GGA-PBE predicts that Hg2SeTe in P3m1, no. 156 has an enthalpy of formation of -0.2 eV atom⁻¹.
r²SCAN predicts that BaAgBi in P63/mmc, no. 194 has an isotropic shear modulus μ (Hill approximation) of 24.30 GPa, an E_Hill of 60.13 GPa, a second-order elastic constant C11 of 88.69 GPa, a second-order elastic constant C12 of 31.63 GPa, a second-order elastic constant C13 of 18.85 GPa and a second-order elastic constant C33 of 47.57 GPa.
GGA-PBEsol gives Zr2PdPtSi4 in Pm, no. 6 (superlattice with a 1 + 1 repeat) a mass density of 8.021 g/cm3, an avg. NN distance rNN of 2.567 Å, a lattice parameter a of 5.281 Å, a unit-cell edge length b of 4.034 Å, a c lattice constant of 5.795 Å and a lattice parameter β (conventional cell) of 90.11 °.
Stillinger-Weber (force field) predicts that Cd3HgSeSTe2 in P3m1 (1 + 1 superlattice) has an incompressibility of 48 GPa.
r²SCAN predicts that AgAuCu2Sn2 in I4mm, no. 107 (superlattice with a 1 + 1 repeat) has a theoretical band gap Eg of 0.0 eV.
PBE+D3(BJ) gives a sheet of BiSbTe3 a lattice parameter a of 4.289 Å, an avg. NN distance rNN of 3.051 Å and a thickness d from the bottommost to the topmost atom of 7.503 Å.
GGA-PBE predicts that Ti2AlBi in Pmma, no. 51 has a DOS within ~0.4 eV of EF of 0.881 states/eV per atom.
r²SCAN gives a sheet of PtSSe (remark: doubtful) an electron affinity (EA) of 4.9 eV.
PET-OMat-S (machine-learned potential) gives Zr2TaNbC2N2 in Pc, no. 7 (superlattice with a 2 + 2 repeat) an isotropic shear modulus μ (Hill approximation) of 147.5 GPa, an E_Hill of 371.1 GPa, a Hill-averaged Poisson ratio of 0.258, a longitudinal sound speed in the polycrystalline material of 7.117 km s⁻¹, a S-wave velocity of the polycrystalline material of 4.064 km s⁻¹ and a Debye temperature from elastic constants of 590.3 K.
PET-MAD-S 1.6 (machine-learned potential) gives TaMoAs2 in P21/m, no. 11 an isotropic shear modulus μ (Hill approximation) of 66.76 GPa, an E_Hill of 172.3 GPa and a highest zone-center phonon frequency of the computed cell of 264.3 1/cm.
PET-MAD-S 1.6 (machine-learned potential) gives PdPtSi2 in P21/m (1 + 1 superlattice) an enthalpy of formation of -0.6 eV atom⁻¹.
GGA-PBEsol gives Co2Cu2AlIn in P3m1, no. 156 (superlattice with a 2 + 2 repeat) a magnetic moment of 0.4 μB/atom.
LDA predicts that an atomically thin sheet of WSeTe has a theoretical band gap Eg of 1.4 eV.
rev-vdW-DF2 predicts that a sheet of Si3H (two layers, turned 180°, H over a hollow) has a lattice parameter a of 3.850 Å, a thickness d from the bottommost to the topmost atom of 21.36 Å and a spacing d between monolayer centers in the bilayer of 11.26 Å.
PET-OMat-S (machine-learned potential) gives FeMnB2 in Pmn21, no. 31 a Debye temperature from elastic constants of 784.9 K.
MACE-MPA-0+D3(BJ) (machine-learned potential) gives KLaSn2O6 in P4/mmm an enthalpy of formation of -2.4 eV atom⁻¹.
GGA-PBE gives LuSbPNF2 in Pm (2 + 2 superlattice) a mass density of 5.751 g/cm3, an avg. NN distance rNN of 2.152 Å, a lattice parameter a of 7.081 Å, a unit-cell edge length b of 3.756 Å, a c lattice constant of 8.324 Å and a lattice parameter β (conventional cell) of 98.01 °.
rVV10 predicts that a sheet of SnBiSbTe4 (two layers, parallel, Te over a deeper Te) (remark: doubtful) has an electron affinity (EA) of 4.6 eV.
LDA predicts that an atomically thin sheet of titanium(IV) selenide (two monolayers in the same orientation, selenium above selenium) (remark: doubtful) has a work function of 5.6 eV.
TPSS predicts that ZrNbN2 in C2/m, no. 12 has a DOS within ~0.4 eV of EF of 0.361 states/eV per atom.
HSE gives an atomically thin sheet of GeSb2S4 (2L, θ = 180°, S atop S) a theoretical band gap Eg of 0.0 eV.
LDA predicts that an atomically thin sheet of zirconium nitride bromide (bilayer, parallel stacking, Br over Zr) has an electron affinity (EA) of 4.9 eV.
GGA-PBEsol gives cubic AlLaO3 in Pm-3m, no. 221 (remark: doubtful) a harmonic mean of the directional hole effective masses of 0.891 mₑ.
HSE06@PBE gives an atomically thin sheet of gallium monoselenide (2L, θ = 180°, Se-over-hollow registry) a theoretical band gap Eg of 2.2 eV.
rev-vdW-DF2 predicts that Ge4SSe3 in Pm, no. 6 (remark: doubtful) has a harmonic mean of the directional hole effective masses of 0.474 mₑ.
GGA-PBE predicts that AlGaAsSb in Pm, no. 6 (superlattice with a 2 + 2 repeat) has an enthalpy of formation of -0.2 eV atom⁻¹.
HSE06@PBE predicts that KTaO3 in Amm2 has a theoretical band gap Eg of 3.9 eV. Experiment gives KTaO3 (Pm-3m) a band gap of 3.5 eV (powder, diffuse reflectance).
MACE-MPA-0 (machine-learned potential) predicts that Mg2TlInH6 in P4/mmm (2 + 2 superlattice) has a volume per atom of 13 A^3/atom.
PET-OMAD-S (machine-learned potential) gives CsKSn2P2 in P3m1, no. 156 (superlattice with a 1 + 1 repeat) an isotropic shear modulus μ (Hill approximation) of 15.44 GPa, an E_Hill of 39.17 GPa, a highest zone-center phonon frequency of the computed cell of 290.6 1/cm, a Hill-averaged Poisson ratio of 0.268, a longitudinal sound speed in the polycrystalline material of 3.381 km s⁻¹ and a S-wave velocity of the polycrystalline material of 1.902 km s⁻¹.
r²SCAN gives Fe2CoNi2 in Cm, no. 8 a DOS within ~0.4 eV of EF of 0.793 states/eV per atom, a spin polarization near EF of -65.64 % and a max. atomic spin moment ms of 2.981 μ_B.
PBE+D3(BJ) gives an atomically thin sheet of indium sulphide an ionization potential (IP) of 6.9 eV.
GGA-PBEsol predicts that an atomically thin sheet of tin(IV) oxide has an electron affinity (EA) of 5.8 eV.